First-principles data

Compound & Symmetry & System & Theory & Remark & Result & expt. \\
\hline
InGa$_3$PAs$_2$Sb & Pmm2 & - & r²SCAN & - & calculated band gap 0.58 eV & - \\
In$_6$GaAs$_7$ & P1 & neutral vacancy on the In sublattice (V$_{\mathrm{In}}$) (site 1 of 6), pure-element reservoirs, 28-atom supercell & PET-OMAD-S (machine-learned potential) & - & formation energy 3.07 eV & - \\
CsZr$_2$As$_2$ & I4/mmm & (100)-oriented surface, film thickness 6.8 Å & PBEsol & - & calculated band gap 0.00 eV & - \\
fluorite-type CoSi$_2$ & Fm$\bar{3}$m & - & LDA & - & density of states within about 0.4 eV of the Fermi level 0.352 states/eV per atom & - \\
Tl$_2$SnCl$_6$ & Fm$\bar{3}$m & - & PBEsol & - & formation energy -1.05 eV per atom & - \\
Ru$_3$Rh$_4$ & C2/m & - & LDA & doubtful: it includes the strain energy of another functional's geometry & formation energy 0.06 eV per atom & - \\
Fe$_2$Co & Fmmm & (010)-oriented surface, film thickness 4.0 Å & PBEsol & - & mean distance to the nearest neighbour 2.357 Å; distance between the film's outermost nuclei 1.944 Å; shortest distance between two atoms 2.287 Å & - \\
Zn$_4$TeSe$_3$ & P$\bar{4}$3m & - & LDA & doubtful: it includes the strain energy of another functional's geometry & formation energy -0.57 eV per atom & - \\
CaCuP & P6$_3$/mmc & substitutional Pd on the Cu site (Pd$_{\mathrm{Cu}}$), substitution level 1/8 & vdW-DF2 & doubtful: it includes the strain energy of another functional's geometry & substitution energy -0.38 eV & - \\
AlInGa2Sb3As & Pm & - & revPBE+D3(BJ) & - & calculated band gap 0.00 eV & - \\
CoPd & P-6m2 & - & PBEsol & - & density of states within about 0.2 eV of the Fermi level 1.000 states/eV per atom; mean Fermi velocity 3.430 10⁵ m/s; spin polarisation near the Fermi level -73.10 %; largest spin moment on one atom 1.959 μB & Co0.5Pd0.5 (alloy, Fm-3m): ordered moment 1.97 μB (for Co, magnetic diffuse neutron scattering) \\
ZrNiGe$_2$ & Pmn2$_1$ & - & PET-OMat-S (machine-learned potential) & - & volume 16.6 Å³ per atom & - \\
CsRbClI & P4mm & neutral Cl vacancy, 32-atom cell & r²SCAN & - & mean outward shift of the defect site's first shell of neighbours 0.195 Å; largest shift of a host atom 0.739 Å & - \\
Pt$_2$GeSi & P2$_1$/m & - & LDA & - & density of states within about 0.2 eV of the Fermi level 0.265 states/eV per atom & - \\
zinc blende SnC & - & (110)-oriented surface, H-terminated 3.6 Å slab & HSE06@PBE & - & calculated band gap 3.78 eV & - \\
LaB$_6$ & Pm$\bar{3}$m & (111)-oriented surface, film thickness 11.9 Å & RPBE+D3 & - & work function 3.83 eV & work function 2.9 eV (single crystal, (111) face, thermionic and retarding methods) \\
AlCl3 & C2/m, #12 & ultrathin sheet, 1L & r²SCAN+D4 & - & electron affinity 1.98 eV & - \\
Ta$_2$O$_5$ & Pmmn & - & r²SCAN & - & volume 13.8 Å³ per atom & Ta2O5 (Pmmm): volume 12.73 Å³/atom (diffraction) \\
AlInB$_3$N$_5$ & Cm & - & r²SCAN & doubtful: it includes the strain energy of another functional's geometry & energy of mixing from Al2B3N5 and In2B3N5 in the Imm2 structure 27.16 meV/atom & - \\
GaAl$_7$ & R$\bar{3}$m & (11$\bar{2}$0)-oriented surface, film thickness 4.1 Å & WC & - & density of states at the Fermi level 0.433 states/eV per atom & - \\
CdMgBr$_2$I$_2$ & Pmm2 & substitutional Te on the Br site (Te$_{\mathrm{Br}}$) (next to 2 Cd), 25% Te doping & PBE+D3 & - & calculated widest gap near the Fermi level 1.847 eV; calculated gap between filled and empty levels 0.178 eV & - \\
BeFeCoSi & F$\bar{4}$3m & (110)-oriented surface, film thickness 3.8 Å & SevenNet-0 (machine-learned potential) & - & surface energy 2.04 J/m² & - \\
TiPdSi$_2$ & Pmc2$_1$ & - & r²SCAN & - & density of states within about 0.2 eV of the Fermi level 0.388 states/eV per atom & - \\
K$_5$RbS$_6$ & Amm2 & - & PBE & - & lattice constant a 5.991 Å; lattice constant b 14.98 Å; lattice constant c 8.609 Å & - \\